Simulation summary

B20 MnSi | SevenNet-0 (machine-learned potential) | volume 11.6 Å^3/atom; vs measured: volume 11.82 Å³/atom (diffraction)
InGa5S6, sheet | PET-MAD-S 1.6+D3(BJ) (machine-learned potential) (remark: doubtful: the cell and its end members may not have kept one structure) | mixing energy relative to isostructural InS and GaS sheets 11.12 meV/atom
C$_{2}$Ge$_{3}$Si$_{3}$Sn$_{2}$ (R3m), (11$\bar{2}$0) slab, d$_{slab}$ = 5.6 Å | vdW-DF-C09 | E$_{vac}$ − E$_{F}$ 4.66 eV
Se$_{2}$SnZn (R3m) | DFT-LDA (remark: without LO-TO splitting) | highest-frequency Γ mode without LO–TO splitting 250 1/cm